First-principles data

Within DFT (r2SCAN), tetragonal TiSnO<sub>4</sub> in #119 ((001)-plane biaxial strain: +3%) is found to have a calculated band gap of 2.57 eV.
tetragonal TiPd<sub>2</sub> in #139 was studied in PET-OMAD-S (machine-learned potential) (remark: without LO-TO splitting), where its ω<sub>max</sub>(Γ) equals 211 cm-1.
wurtzite cadmium selenide ((10-10)-plane biaxial strain: +1%) was studied in Stillinger-Weber (force field), where its mean atomic volume equals 28.1 Å³ per atom. When unstrained CdSe (P63mc) is measured, the volume is 28.05 Å³/atom (diffraction).
Within DFT (r2SCAN), La2SeO in P4/mmm (remark: doubtful: the cell and its end members may not have kept one structure) is found to have a mixing energy relative to LaSe and LaO in the Fm-3m structure of 386.8 meV atom⁻¹.
Ni3In in Pm-3m (+1% uniaxial strain along [110]) was studied in r²SCAN+rVV10, where its net magnetization equals 0.23 μ_B/atom.
Within DFT (PBEsol), tetragonal ordered TaGe<sub>0.5</sub>Si<sub>1.5</sub> in #99 is found to have an enthalpy of formation of -0.44 eV atom⁻¹.
Within hybrid DFT (HSE06), orthorhombic LaZnGe in #74 (remark: doubtful: it includes the strain energy of another functional's geometry) is found to have an enthalpy of formation of -0.67 eV atom⁻¹.
rhombohedral Cd<sub>4</sub>HgSSe<sub>4</sub> in #160 was studied in Stillinger-Weber (force field) (remark: without LO-TO splitting), where its ω<sub>max</sub>(Γ) equals 358 cm-1.
Within MACE-MPA-0 (machine-learned potential), tetragonal CuIn<sub>2</sub>AsSe<sub>2</sub> in #119 ((001)-plane biaxial strain: +1.5%) is found to have a mean atomic volume of 27.1 Å³ per atom.
tetragonal Fr<sub>2</sub>AsOCl<sub>4</sub>F in #107 (-2.4% [001] uniaxial strain) was studied in hybrid DFT (HSE06) (remark: doubtful), where its lattice parameter along the a axis equals 7.261 Å and its length of lattice vector c equals 10.50 Å.
hexagonal CsRbY<sub>2</sub>O<sub>4</sub> in #187 was studied in DFT (r2SCAN), where its mean atomic volume equals 17.8 Å³ per atom.
Within DFT (r2SCAN), hexagonal molybdenum monoarsenide in #187 is found to have a lattice parameter along the a axis of 3.350 Å, a length of lattice vector c of 3.323 Å, a calculated density of 8.787 g/cm³, a ⟨d<sub>NN</sub>⟩ of 2.550 Å, a shortest As–neighbor distance in the first coordination shell of 2.550 Å and a maximum first-shell bond length around arsenic of 2.550 Å.
trigonal Mg<sub>2</sub>Zn<sub>2</sub>S<sub>3</sub>Te in #156 (under 2 GPa) was studied in hybrid DFT (HSE06), where its calculated lowest direct bandgap equals 1.145 eV.
orthorhombic Ca<sub>4</sub>NAsTe in #63 was studied in DFT (PBEsol), where its incompressibility equals 54 GPa.
Within MACE-MPA-0 (machine-learned potential), tetragonal Ti<sub>3</sub>WNi<sub>2</sub> in #123 is found to have a lowest zone-centre optic mode frequency (negative when imaginary) of 74.78 cm-1.
Within DFT (PBEsol), trigonal InAl<sub>4</sub>BSb<sub>6</sub> in #156 (remark: without LO-TO splitting) is found to have an ω<sub>max</sub>(Γ) of 539 cm-1.